DFT results

Calculations on LuNbO4 (P4/nbm) with DFT-PBEsol (remark: doubtful) yield an electron effective mass m* of 2.98 m0. Calculations on V2WGe2Si4 (C222, No. 21) with DFT-r2SCAN yield a V/N of 13 Å³ per atom. Calculations on indium monobismuthide (P42/mnm, No. 136) with DFT-r2SCAN yield a V/N of 41 Å³ per atom. As measured, InBi (P4/nmm) has a volume of 29.88 Å³/atom (diffraction). Calculations on Ba2MgAu (P3m1) with SG4 yield an electronic density of states near the Fermi level (within about 0.2 eV) of 1.085 states/eV per atom, an isotropically averaged Drude plasma energy of 2.669 eV, a Drude ħω_p (ab-plane component) of 2.712 eV, an intraband plasma frequency ω_p (E ∥ c) of 2.582 eV, a bulk resistivity × MFP, directional mean of 21.31 10⁻¹⁶ Ω m² and a resistivity–mean free path product in the basal plane of 22.05 10⁻¹⁶ Ω m². Calculations on CdSnZn2Te4 (I-4, No. 82) with PET-OMat-S (machine-learned potential) (remark: doubtful: the cell is unstable against strain in DFT) yield a bulk modulus B_0 of 34 GPa. With optB86b-vdW, we obtain for PbGe3 (R3m) a V/N of 28 Å³ per atom. Calculations on Ti4AuC2S (P-6m2, No. 187) (in the unit cell of V4AuC2S) with DFT-PBEsol yield a phonon-limited in-plane resistivity ρ_ab at 300 K of 45.28 μΩ-cm, a c-axis ρ_e-ph at 300 K of 41.72 μΩ-cm, an EPC constant λ of 0.619 and an electronic mean free path at T = 300 K of 4.019 nm. Calculations on Au2AgGa (P4/mmm, No. 123) with DFT (LDA) yield an electronic density of states near the Fermi level (within about 0.2 eV) of 0.369 states/eV per atom and a Fermi velocity averaged over the Fermi surface of 9.386 10⁵ m/s. Calculations on NaLi3B2F10 (C2/m, No. 12) (under biaxial strain of +1% in the (001) plane) with DFT-r2SCAN yield a lowest optical phonon frequency at Γ (imaginary shown as negative) of 47.29 cm^-1. Calculations on YZr2N3 (P-3m1, No. 164) with SCAN+rVV10 yield a formation enthalpy of -2.1 eV/atom. With DFT (LDA), we obtain for BaCa2MgO (P4/mmm, No. 123) a lowest optical phonon frequency at Γ (imaginary shown as negative) of 91.23 cm^-1. With DFT-r2SCAN, we obtain for Ba4SbCl5 (Immm) a lowest optical phonon frequency at Γ (imaginary shown as negative) of 40.29 cm^-1, an average high-frequency dielectric constant of 3.691 and a n_avg (long-wavelength limit, mean over directions) of 1.921.